DFT results

Task: estimate the LDA result for MgO (Fm-3m).
Answer: computed band gap 4.18 eV
Experimentally, it has a band gap of 7.8 eV.

Q: What does r2SCAN+SOC give for Na4ZnTe2Cl2 (I4/mmm)?
A: The computed band gap is 0.00 eV.

Q: What does HSE06 give for ordered MnS0.5Te0.5 (P-6m2)?
A: The largest on-site spin moment is 4.349 μ_B.

Q: What does rev-vdW-DF2 give for PbCdO2 (P4mm)?
A: The mass density is 8.185 g/cm3, the nearest-neighbor distance averaged over all atoms is 2.266 Å, the lattice parameter a is 4.263 Å, the c is 3.926 Å and the mean bond length between the Cd site and its 4 nearest neighbours is 2.219 Å.

Q: What does revPBE+D3(BJ) give for SnGeO2S2 (Cmmm) (under 12 GPa pressure) (remark: doubtful)?
A: The average DOS within approximately ±0.2 eV of the Fermi level is 0.085 states/eV per atom.

Q: What does PBE give for LaOH (Fddd)?
A: The m_e* is 0.58 m0.

Q: What does PET-OMAD-S (machine-learned potential) give for InGaNSb (Pmc2_1) (+1% uniaxial deformation along [001])?
A: The volume is 21.0 Å^3/atom.

Q: What does PET-MAD-S 1.6 (machine-learned potential) give for ordered Si0.5Sn0.5 (Ama2)?
A: The volume is 27.2 Å^3/atom.